Simulation summary

CsC₂N₅ (C2/c, monoclinic) by r2SCAN meta-GGA => heat of formation 0.06 eV per atom
Mn₆ZnGaN₂ (Fm-3m, cubic) by r2SCAN meta-GGA => ρ_calc 6.73 g cm⁻³, energy relative to the most stable decomposition products 1 meV per atom, cohesive energy E_c 3.71 eV per atom, DOS at the Fermi level 0.38 per eV per atom
Cs₃SbSe₃ (P2₁3, cubic) by r²SCAN+rVV10 => volume 41.8 Å³ per atom; vs experimental value: volume 42.44 Å³/atom (diffraction)
Cu₁₇Sn₂ (R-3m, rhombohedral), (21-31) facet by r2SCAN meta-GGA => surface energy 1.30 J/m^2